First-principles data

- PbSi6C7 (R3m, #160): HISS+SOC calculated bandgap energy 1.15 eV
- In3Ga2AsSb4 (Imm2, #44): DFT (r2SCAN) calculated bandgap energy 0.00 eV
- 3R-tungsten disulfide, under uniaxial strain of -2.4% in the [1-100] direction, other dimensions fixed: r2SCAN+D3(BJ) calculated bandgap energy 1.16 eV [expt.: unstrained WS2 (3R, R3m): optical gap = 2.07 eV]
- ScPtCd (I4mm), on the lattice of ScPtAu: DFT (r2SCAN) calculated bandgap energy 0.00 eV
- CaHN (I4mm, #107): DFT (r2SCAN) calculated bandgap energy 2.76 eV
- L12 VPd3, uniaxial strain ∥ [111]: +1.5%: hybrid DFT (HSE06) (remark: not the ground state) calculated bandgap energy 0.00 eV
- zirconium germanate (ZrGeO4) (Cmmm, #65), +1.5% biaxial strain parallel to (001): hybrid DFT (HSE06) calculated bandgap energy 3.01 eV
- Cd2Mg3S3Se2 (Imm2): r2SCAN+rVV10 calculated bandgap energy 2.36 eV
- WFe2ScN (tungsten iron scandium nitride) (P4/mmm, #123): r2SCAN+SOC calculated bandgap energy 0.00 eV
- intermetallic TiAu4 (I4/m, #87): HISS+SOC calculated bandgap energy 0.00 eV
- ordered Mg0.4Cd0.6S (Imm2, #44), +2% biaxial strain in (100), no Poisson relaxation: HISS calculated bandgap energy 3.03 eV
- NbSnS4 (niobium tin sulfide) (C2/m, #12): PBEsol+DMFT calculated bandgap energy 0.00 eV
- CsSbCl6 (R-3), +2.4% biaxial strain in the (0001) plane: mBEEF calculated bandgap energy 2.47 eV
- Sc4Se3SCl4 (Fmm2, #42), -2% biaxial strain parallel to (001): HSE06+D3(BJ) calculated bandgap energy 2.14 eV
- zirconium nitride (ZrN) (P-62m, #189), -1.2% biaxial strain parallel to (0001): DFT (r2SCAN) calculated bandgap energy 0.00 eV [expt.: unstrained ZrN (NaCl type, Fm-3m): band gap = 0 eV (a metal, no gap)]
- strontium zirconate (SrZrO3) (R-3c, #167): DD-RSH-CAM calculated bandgap energy 6.43 eV
- wurtzite AlN (P63mc), +3% shear strain between [1-100] and [11-20]: r2SCANh calculated bandgap energy 5.64 eV [expt.: unstrained AlN (hexagonal, P63mc): band gap = 6.0 eV]
- ordered Mg0.25Zn0.75S (P-4m2, #115): hybrid DFT (HSE06) calculated bandgap energy 3.59 eV [expt.: Mg0.25Zn0.75S (alloy, P63mc): band gap = 3.95 eV (film, 300 K, optical transmission)]
- CuSiAsS (R3m, #160): TASK calculated bandgap energy 0.73 eV
- AgAuS (silver gold sulfide) (P2_1/m, #11): HSE06+D3(BJ) calculated bandgap energy 0.56 eV
- IBr3 (P-1): HSE06+D3 calculated bandgap energy 2.27 eV
- Co2Ge2STe3 (R3m, #160), constrained to the Sn2Ge2STe3 lattice: DFT (r2SCAN) calculated bandgap energy 0.00 eV
- V2SiO5 (I4_1/amd, #141): hybrid DFT (HSE06) calculated bandgap energy 2.27 eV
- In2TaNbO8 (P2): N12-SX calculated bandgap energy 5.13 eV